formula; symmetry; functional; volume [Å3/atom]; experiment
GeSbO3Br; R3m; r2SCAN+rVV10; 22.9; -
AgP2; P21/c; HSEsol; 18.4; volume 18.76 Å³/atom (diffraction)